compound & symmetry & case & functional & Pourbaix decomposition energy at pH 7 and 1.23 V [eV atom⁻¹] & proportion of atoms other than O and H forming aqueous or gaseous species at 1.23 V and pH 7 [%] & volume of oxygen-bearing solid decomposition products relative to the original volume at 1.23 V and pH 7 \\
\hline
Ga$_2$Mg$_2$Se$_3$S$_2$ & No. 164 & pH: 7 & a Pourbaix diagram (r2SCAN+D3, with tabulated energies of ions and oxides) & 4.06 & 78 & 0.3 \\
BiSn$_2$Sr & No. 166 & pH: 7 & a Pourbaix diagram (r2SCAN+rVV10, with tabulated energies of ions and oxides) & 4.86 & 25 & 0.9 \\
Rb2Ba22Si8O39 & P4/m & pH: 7 & a Pourbaix diagram (r2SCAN, with tabulated energies of ions and oxides) & 0.54 & 100 & 0.0 \\
CeZr6Sn16TcO48 & C2/m & pH: 7 & a Pourbaix diagram (r2SCAN, with tabulated energies of ions and oxides) & 0.14 & 4 & 0.9 \\